DFT-PBEsol gives CdP2 in Pna21 a volume of 22.9 Å³ per atom. Experiment gives it a volume of 23.07 Å³/atom (diffraction).